CrVO4-type PVO4 in Cmcm, ferromagnetic alignment
functional: LDA
volume: 10 Å³ per atom
lab value: PVO4 (Cmcm): volume = 10.65 Å³/atom (diffraction)

Re4S2Te3Se3 in Pm
functional: r2SCAN+rVV10
volume: 21 Å³ per atom

Co4Cu5Ni in P2/m, -0.8% [100] uniaxial strain
functional: PET-OMat-S (machine-learned potential)
volume: 11 Å³ per atom

HfZrMo2O10 in P-1
functional: PBEsol
volume: 17 Å³ per atom